When ferroelectric LiNbO3 in No. 161 (-3% uniaxial strain parallel to [1-100]) is calculated with r²SCAN, the cell volume per atom is 10.4 Å³/atom. In the lab, unstrained LiNbO3 (R3c) shows a volume of 10.62 Å³/atom (293 K, diffraction).